interface of In0.5Al0.5P with In0.25Ga0.75P, strained to GaAs (110) by HSE06 + spin-orbit coupling => band offset CBM(second layer) − CBM(first layer) -0.011 eV
Sb2O5 [C2/c, monoclinic] by revTPSS => lattice constant a 12.754 angstrom, unit cell dimension b 4.838 angstrom, c-axis lattice parameter 5.478 angstrom, β 103.80 degrees; vs measured: a = 12.65, b = 4.78, c = 5.42 Å (powder, X-ray diffraction, on the paper's own axes)